With SevenNet-0 (machine-learned potential), we obtain for the cerium lead scandium oxide CePbSc2O6 (R32, rhombohedral) (remark: without LO-TO splitting) a top optical phonon of 653 cm⁻¹. Calculations on nickel diselenide (Pa-3, cubic) ((111) biaxial strain, ε = -3%) with PET-OMat-S (machine-learned potential) yield a volume of 17.0 Å³ per atom. Experiment gives unstrained NiSe2 (Pa-3) a volume of 17.67 Å³/atom (diffraction). With PBE+D3(BJ), we obtain for WMoS2Se2 (Cm, monoclinic) (under +2.4% shear between [010] and [001]) a computed band gap of 0.74 eV. As measured, WMoS2Se2 (alloy, P63/mmc) has an optical gap of 1.74 eV (nanostructure, UV-Vis absorbance). With PBEsol, we obtain for LiBr (F-43m) a static permittivity of 4.7. Measurements on LiBr (Fm-3m) find a static permittivity of 13.25. With PBEsol+U, we obtain for the zinc nickel oxide Zn2Ni3O5 (R-3m, rhombohedral) (ferromagnetic) a net moment of 0.60 μB per atom. Calculations on PtCoOSe (R3m, rhombohedral) (uniaxial strain ε = +0.75% along [1-100]) with MACE-MPA-0 (machine-learned potential) (remark: doubtful: it relaxed to a cell whose proportions differ from the given one's by over 8%) yield an energy relative to the unstrained cell of -0.042 meV/atom and a uniaxial stress, positive in tension of -0.099 GPa. With PBE, we obtain for the Ru-Ni-Ag compound RuNiAg2 (R3m, rhombohedral) an energy of formation of 0.26 eV per atom. With r2SCAN, we obtain for the zirconium nickel silicide Zr7NiSi8 (Pm, monoclinic) a density of states within about 0.4 eV of the Fermi level of 0.417 states/eV per atom. With r2SCAN, we obtain for hcp Ir (P63/mmc) (at 20 GPa) a change in volume of -4.627 %. Calculations on Ge5SiN8 (R-3m, rhombohedral) with rSCAN yield a hole mass (harmonic mean over directions) of 0.774 m_e. With SCAN, we obtain for Ti2Co2GeSi (P-6) (+3% uniaxial strain along [0001]) a density of states within about 0.4 eV of the Fermi level of 0.645 states/eV per atom. With PET-OMat-S (machine-learned potential), we obtain for the hafnium titanium niobium nitride HfTiNbN3 (P-3m1, trigonal) (P-3m1 atomic arrangement with 33% mixed pairs) a volume of 10.8 Å³ per atom.